DFT results

## orthorhombic Hg(OH)F (mercury hydroxyfluoride) [Pmn2_1]
DD-r2SCANH with spin-orbit coupling results
calculated energy gap: 2.53 eV

## Cs3OBr [P63/mmc]
HSE06 hybrid DFT results
calculated energy gap: 3.01 eV

## monoclinic Cs3Na2O5Ta [C2/c]
r2SCAN meta-GGA results
calculated energy gap: 3.40 eV

## rhombohedral Bi2K4Na [R-3m]
HSE06 hybrid DFT results
calculated energy gap: 0.00 eV

## triclinic Ac2MgO10Si3 [P-1]
r2SCAN meta-GGA results
calculated energy gap: 5.19 eV

## rhombohedral As6HfK2O12 [R-3]
HSE06 hybrid DFT results
calculated energy gap: 4.55 eV

## hexagonal Al9Co2Sr [P6/mmm]
r2SCAN meta-GGA results
calculated energy gap: 0.00 eV
experimental value: band gap = 0 eV (a metal, no gap)

## LiYSbAs [P4/nmm]
r2SCAN meta-GGA results
calculated energy gap: 0.00 eV

## orthorhombic H3Li2Na [Cmc2_1]
HSE06 hybrid DFT results
calculated energy gap: 4.98 eV

## orthorhombic GaPO4 (gallium(III) phosphate) [C222_1]
HSE06 hybrid DFT results
calculated energy gap: 6.63 eV
experimental value: GaPO4 (P3121): band gap = 7.1 eV

## tetragonal HfSbTa2Ti2 [P4/mmm]
r2SCAN meta-GGA results
calculated energy gap: 0.00 eV

## Ruddlesden–Popper O7Sr3Ti2
HSE06 hybrid DFT results
calculated energy gap: 3.46 eV
experimental value: band gap = 3.44 eV (powder, 295 K, diffuse reflectance)